First-principles data

crystal & symmetry & expt. & functional & remark & result \\
\hline
MnZn6CoN2 & I4/mmm & - & PBEsol & doubtful & Poisson's ratio ν$_{H}$ in the Hill approximation 0.390 \\
Fe3RuPt4 & I4/mmm & - & r2SCAN & not the ground state & Poisson's ratio ν$_{H}$ in the Hill approximation 0.295; v$_{L}$ (polycrystal) 4.981 km/s; polycrystalline transverse sound velocity 2.686 km/s; θ$_{D}$^el 369.6 K \\
YScPdPt & Amm2 & - & PBEsol & - & Poisson's ratio ν$_{H}$ in the Hill approximation 0.360; v$_{L}$ (polycrystal) 4.120 km/s; polycrystalline transverse sound velocity 1.925 km/s; θ$_{D}$^el 238.2 K \\
ZrTiSi & I4/mmm & - & PBEsol & - & Poisson's ratio ν$_{H}$ in the Hill approximation 0.288 \\
cubic Ca1 H6 Ir1 Rb1 & #216 & - & PBEsol & - & Poisson's ratio ν$_{H}$ in the Hill approximation 0.381; v$_{L}$ (polycrystal) 3.274 km/s; polycrystalline transverse sound velocity 1.433 km/s; θ$_{D}$^el 207.6 K \\
cubic Al1 Nb1 O4 & #216 & - & LDA & - & Poisson's ratio ν$_{H}$ in the Hill approximation 0.408; v$_{L}$ (polycrystal) 7.514 km/s; polycrystalline transverse sound velocity 2.958 km/s; θ$_{D}$^el 348.6 K \\
Au2AgCu & Immm & - & PBEsol & - & Poisson's ratio ν$_{H}$ in the Hill approximation 0.410; v$_{L}$ (polycrystal) 3.632 km/s; polycrystalline transverse sound velocity 1.421 km/s; θ$_{D}$^el 192.1 K \\
orthorhombic Si1 Sr2 Zn1 & #38 & - & PBEsol & - & Poisson's ratio ν$_{H}$ in the Hill approximation 0.235; v$_{L}$ (polycrystal) 4.084 km/s; polycrystalline transverse sound velocity 2.404 km/s; θ$_{D}$^el 259.3 K \\
half-Heusler TiCoAs & #216 & - & LDA & - & Poisson's ratio ν$_{H}$ in the Hill approximation 0.277; v$_{L}$ (polycrystal) 6.741 km/s; polycrystalline transverse sound velocity 3.746 km/s; θ$_{D}$^el 517.7 K \\
Au & Fm-3m & Poisson's ratio 0.42 (fcc), longitudinal speed of sound 3.24 km/s (polycrystal, 295 K), transverse speed of sound 1200 m/s (293 K, hard-drawn), Debye temperature 165 K (low-temperature value) & r2SCAN & - & Poisson's ratio ν$_{H}$ in the Hill approximation 0.443; v$_{L}$ (polycrystal) 3.093 km/s; polycrystalline transverse sound velocity 0.991 km/s; θ$_{D}$^el 129.1 K \\
triclinic Co3 Ni2 Pd1 Pt6 & #2 & - & PBEsol & - & Poisson's ratio ν$_{H}$ in the Hill approximation 0.307; v$_{L}$ (polycrystal) 4.966 km/s; polycrystalline transverse sound velocity 2.619 km/s; θ$_{D}$^el 367.3 K \\
orthorhombic La1 Pt1 Y1 Zn1 & #38 & - & PBEsol & - & Poisson's ratio ν$_{H}$ in the Hill approximation 0.372; v$_{L}$ (polycrystal) 3.464 km/s; polycrystalline transverse sound velocity 1.564 km/s; θ$_{D}$^el 183.1 K \\